DFT results

## PtSbS (P213)
PBEsol+SOC results
room-temperature resistivity: 73.0 micro-ohm cm

## Ba3 Ir4 Sn4 (I4̄3m, #217)
PBEsol+SOC results
room-temperature resistivity: 92.0 micro-ohm cm

## Hf (P63/mmc)
r2SCAN meta-GGA results
room-temperature resistivity: 52.0 micro-ohm cm
experiment: Hf (hcp, P63/mmc): resistivity = 29.6 μΩ cm

## Cu3 Rh2 Zn3 (Pmmm, #47)
r2SCAN meta-GGA results
room-temperature resistivity: 7.0 micro-ohm cm

## Fe2MnAl (I4mm)
DFT (PBEsol) results
room-temperature resistivity: 190.0 micro-ohm cm

## Ca1 In4 Pd1 (Cmcm, #63)
r2SCAN meta-GGA results
room-temperature resistivity: 16.0 micro-ohm cm

## Ir1 Ni1 Zn2 (P4/mmm, #123)
PBEsol+SOC results
room-temperature resistivity: 6.0 micro-ohm cm

## LaNi2In2 (C2/m)
r2SCAN meta-GGA results
room-temperature resistivity: 25.0 micro-ohm cm

## hafnium triiodide (P6₃/mcm, #193)
PBEsol+SOC results
room-temperature resistivity: 150.0 micro-ohm cm

## NiAs-type chromium antimonide
DFT (PBEsol) results
room-temperature resistivity: 35.0 micro-ohm cm
experiment: resistivity = 57 μΩ cm (300 K)

## milotaite (PdSbSe)
r2SCAN meta-GGA results
room-temperature resistivity: 46.0 micro-ohm cm

## Al1 Ni2 Sc1 (Fm3̄m, #225)
r2SCAN meta-GGA results
room-temperature resistivity: 13.0 micro-ohm cm

## CoTe2 (P-3m1)
PBEsol+SOC results
room-temperature resistivity: 25.0 micro-ohm cm

## Au1 Ni2 Sn4 (R3̄m, #166)
r2SCAN meta-GGA results
room-temperature resistivity: 9.9 micro-ohm cm

## Cd2 Pd1 Sr1 (Cmcm, #63)
r2SCAN meta-GGA results
room-temperature resistivity: 22.0 micro-ohm cm

## C3 Ta4 (R3m, #160)
PBEsol+SOC results
room-temperature resistivity: 61.0 micro-ohm cm
experiment: TaC0.75 (alloy, γ, Fm-3m): resistivity = 110.8 μΩ cm